Computed values

[TM] TaRhNi2 (Amm2): density of states within about 0.4 eV of the Fermi level = 0.490 states/eV per atom
[r²SCAN] RhAsP (P2_1/c): energy of formation = -0.67 eV/atom
[GGA-PBEsol] double perovskite La2LiSbO6: volume = 12.7 Å³/atom; vs expt.: volume 12.81 Å³/atom (diffraction)
[r²SCAN] AlNi4U (F-43m), neutral U antisite on the Ni site, 24-atom supercell, referenced to the pure elements: defect formation energy = 1.49 eV
[r²SCAN] Bi2AsTe (R-3m), (10-10) surface, 5.2 Å film (remark: doubtful): work function = 4.02 eV
[GGA-PBEsol] (010) Pb5SSe3Te surface (Cm), 8.7 Å thick film: electron affinity = 3.71 eV
[GGA-PBEsol] Ca2H3Br (P-3m1): volume = 14.4 Å³/atom
[r²SCAN] half-Heusler NiMgSb, Cd at the Mg position, dopant: Cd, 6.25% (remark: doubtful: the k-mesh, or the interpolation on it, may be too coarse): lattice constant a = 6.043 Å, mean distance from the doped site to its 4 nearest neighbours = 2.618 Å, change in volume per atom = 0.490 %